Computed values

tetragonal PbTiO₃ by PBEsol → average high-frequency dielectric constant 7.195, directionally averaged long-wavelength refractive index 2.682; vs expt.: electronic permittivity = 6.25, refractive index = 2.668 (ceramic, at 633 nm, 300 K, ellipsometry)
LiC (space group Immm) by PBEsol → average high-frequency dielectric constant 3.419, directionally averaged long-wavelength refractive index 1.849